Computed values

r²SCAN+rVV10 run on NiTiB₆N₆F₆ (P312) (remark: the magnetic order is undecided) finished: largest local moment = 1.72 μB, μ0M = 0.12 T
r²SCAN+rVV10 run on Cu₅GaO₃S (P2₁/c) finished: volume = 12.5 Å³ per atom
r2SCAN meta-GGA run on Cd₂MnO₄ (I4/mmm) finished: volume = 11.3 Å³ per atom
HSE06 hybrid DFT run on wurtzite MnO (P63mc) finished: volume = 13.2 Å³ per atom [experiment: volume 13.26 Å³/atom (diffraction)]
r²SCAN+rVV10 run on YAl₃Se₆ (P1) finished: mass density = 4.11 g/cm3, decomposition energy (negative if stable) = 18 meV atom⁻¹, cohesive energy Ec = 4.46 eV atom⁻¹
r2SCAN meta-GGA run on Sr2YSnN3 (P21/m) finished: ΔHf = -0.98 eV atom⁻¹
r2SCAN meta-GGA run on SiSeBr₂ (Pna2₁) finished: mass density = 3.31 g/cm3, decomposition energy (negative if stable) = 8 meV atom⁻¹, cohesive energy Ec = 3.23 eV atom⁻¹
r²SCAN+rVV10 run on Cu₂Ga₂TaSe₅ (Pm) finished: volume = 21.6 Å³ per atom
r2SCAN meta-GGA run on CuF2 (Pbca) finished: calculated direct band gap = 1.80 eV
r2SCAN meta-GGA run on Sr2Zn2TiN4 (P-1) finished: ΔHf = -0.94 eV atom⁻¹
r2SCAN meta-GGA run on Ba₂TaO₅ (P2₁) finished: mass density = 6.93 g/cm3, decomposition energy (negative if stable) = 32 meV atom⁻¹, cohesive energy Ec = 6.31 eV atom⁻¹
r2SCAN meta-GGA run on Al₂AsP(100) surface (P-4m2) finished: surface formation energy = 0.94 J/m2
r2SCAN meta-GGA run on CoBe₃ (Fm-3m) finished: volume = 8.2 Å³ per atom
r²SCAN+U run on CaAg₂VO₄ (P1) finished: mass density = 5.30 g/cm3, decomposition energy (negative if stable) = 31 meV atom⁻¹, total density of states (TDOS) at EF = 0.04 per eV per atom
r2SCAN meta-GGA run on Rh₄₀Be₁₉Si₂₁ (I4/m) finished: mass density = 8.73 g/cm3, decomposition energy (negative if stable) = 28 meV atom⁻¹, cohesive energy Ec = 5.68 eV atom⁻¹, total density of states (TDOS) at EF = 0.29 per eV per atom
optB86b-vdW run on Na₂Hg₂Te₃ (R-3m) finished: exfoliation energy normalised by in-plane area = 25.3 meV Å⁻²
r²SCAN+rVV10 run on NiScAlS₄ (Pnma), NSP calculation finished: volume = 19.1 Å³ per atom
r²SCAN+rVV10 run on YAu₃S₃ (Im-3) finished: mass density = 7.93 g/cm3, decomposition energy (negative if stable) = 85 meV atom⁻¹, cohesive energy Ec = 4.39 eV atom⁻¹
r2SCAN meta-GGA run on Cd₃Sn (Pm-3m) finished: volume = 23.4 Å³ per atom
r2SCAN meta-GGA run on TlAuS₂ (P4/mbm) finished: calculated bandgap energy = 0.12 eV
r²SCAN+rVV10 run on Bi₃GaTe₆ (Cm) finished: mass density = 7.07 g/cm3, decomposition energy (negative if stable) = 28 meV atom⁻¹, cohesive energy Ec = 2.84 eV atom⁻¹, total density of states (TDOS) at EF = 0.13 per eV per atom
r²SCAN+rVV10 run on YPSe₃ (P2₁/c) finished: ΔHf = -1.05 eV atom⁻¹
r²SCAN+rVV10 run on K₃Mn₅Al₂Ge₂O₁₈ (P2₁) finished: largest local moment = 3.14 μB, μ0M = 0.00 T, lowest energy among non-FM spin configurations, referenced to FM = -37 meV per magnetic atom
r²SCAN+rVV10 run on Zn₃Sb₂ (C2/m), NSP calculation finished: ΔHf = -0.02 eV atom⁻¹ [experiment: Zn3Sb2 (phase not stated): formation enthalpy -30.5 kJ/mol (298 K)]